Simulation summary

| crystal | space group | case | functional | remark | result | measured |
|---|---|---|---|---|---|---|
| rhombohedral BiSb$_{3}$Se$_{3}$Te$_{3}$ | R3m, rhombohedral | - | r2SCAN+rVV10 | doubtful: it includes the strain energy of another functional's geometry | heat of formation -0.2 eV/atom | - |
| Li3Mn4NiO8 | C2/m | - | PBE+U | - | heat of formation -2.0 eV/atom | - |
| rhombohedral ScInGa$_{2}$O$_{6}$ | R3, rhombohedral | (0001) plane strained biaxially by +1.5%, remaining dimensions unchanged | HSEsol | - | computed lowest direct band-gap energy E$_{dir}$ 4.265 eV | - |
| monoclinic silicon diselenide | C2, monoclinic | (001)-plane biaxial strain: -1% | HSE06@PBE | - | computed band gap E$_{g}$ 2.4 eV | unstrained SiSe2 (phase not stated): band gap = 2.4 eV |
| cristobalite-type germanium dioxide | P4$_{1}$2$_{1}$2, tetragonal | (110)-plane biaxial strain: -0.8% | PBE+D3(BJ) | - | volume 14 Å^3/atom | unstrained GeO2 (P42/mnm): volume = 9.20 Å³/atom (diffraction) |
| cubic Sr$_{2}$PbSnO$_{6}$ | Fm-3m, cubic | - | r²SCAN | doubtful | orientationally averaged effective hole mass (harmonic average) 1.089 m0 | - |
| orthorhombic HfW$_{2}$Ta$_{3}$N$_{6}$ | Pmm2, orthorhombic | - | GGA-PBE | - | volume 11 Å^3/atom | - |
| triclinic ordered Hf$_{0.5}$Zr$_{0.5}$Cl$_{4}$ | P-1, triclinic | (100)-plane biaxial strain: -2.4% | optB88-vdW | doubtful | orientationally averaged effective hole mass (harmonic average) 1.671 m0 | - |
| rhombohedral LuScCl$_{6}$ | R3, rhombohedral | - | PET-OMat-S+D3(BJ) (machine-learned potential) | without LO-TO splitting | highest phonon wavenumber at q = 0 (without LO–TO splitting) 308 cm-1 | - |
| cubic K$_{2}$TlSbBr$_{6}$ | Fm-3m, cubic | - | HSE06@PBE | - | computed lowest direct band-gap energy E$_{dir}$ 1.152 eV | - |
| SnSi6C7 | I-4m2 | - | GGA-PBE | doubtful | average electron effective mass 0.37 m0 | - |
| rhombohedral LiAlPCl | R3m, rhombohedral | - | LDA | - | N(E) within ~0.2 eV of E$_{F}$ 0.407 states/eV per atom; average Fermi velocity 2.372 10⁵ m/s | - |
| monoclinic MgGeSn$_{2}$N$_{4}$ | C2, monoclinic | [001]–[010] shear strain: +1.5% | HSE06@PBE | - | computed band gap E$_{g}$ 1.5 eV | - |
| ferroelectric LiTaO3 | R3c | - | GGA-PBEsol | - | minimum optical phonon frequency ω$_{min}$ at the Γ point (imaginary modes negative) 140.4 cm-1 | - |
| rhombohedral K$_{6}$RhCrF$_{12}$ | R-3m, rhombohedral | - | GGA-PBE | - | heat of formation -2.6 eV/atom | - |
| trigonal InScO$_{3}$ | P3m1, trigonal | (11-20)-plane biaxial strain: +2.4% | r²SCAN | - | strain energy 7.995 meV/atom; average in-plane normal stress (+ tensile, − compressive) 4.712 GPa | - |
| HfVSe$_{4}$ | - | nanosheet, uniaxial strain ε$_{xx}$ = +1%, x ∥ shortest lattice vector | GGA-PBEsol | - | net magnetic moment μ 0.2 Bohr magnetons per atom | - |
| tetragonal MgZrRuIn | P4mm, tetragonal | uniaxial [110] strain of +1.5% | GGA-PBE | - | N(E) within ~0.2 eV of E$_{F}$ 0.490 states/eV per atom; average Fermi velocity 4.283 10⁵ m/s | - |
| ScZnAlO4 | R3m | +1% biaxial strain in the (0001) plane | r²SCAN | - | volume 11 Å^3/atom | - |
| MnPd | Pm-3m | - | LDA | not the ground state | N(E) within ~0.2 eV of E$_{F}$ 0.685 states/eV per atom; average Fermi velocity 5.043 10⁵ m/s; spin polarization near E$_{F}$ -49.56 %; maximum local spin moment 3.709 μB | MnPd (CuAuI type, P4/mmm): ordered moment = 4.4 μB (for Mn, 298 K, neutron diffraction) |
| hexagonal Pt$_{6}$SiGe$_{2}$ | P-6, hexagonal | - | LDA | - | N(E) within ~0.2 eV of E$_{F}$ 0.217 states/eV per atom | - |
| rhombohedral NaSbSe$_{2}$ | R-3m, rhombohedral | - | GGA-PBEsol | - | VRH shear modulus G 23.05 GPa; Young's modulus (Voigt–Reuss–Hill average) 57.83 GPa; elastic stiffness coefficient c$_{11}$ 81.53 GPa; elastic stiffness coefficient c$_{12}$ 23.39 GPa; elastic stiffness coefficient c$_{13}$ 24.24 GPa | - |
| monoclinic ordered Ge$_{0.375}$Si$_{0.625}$ | Cm, monoclinic | (100)-plane biaxial strain: +1.5% | HSE06@PBE | - | computed lowest direct band-gap energy E$_{dir}$ 1.011 eV | - |
| cubic SrCo$_{2}$ | Fd-3m, cubic | - | GGA-PBEsol | doubtful | minimum optical phonon frequency ω$_{min}$ at the Γ point (imaginary modes negative) 22.80 cm-1 | - |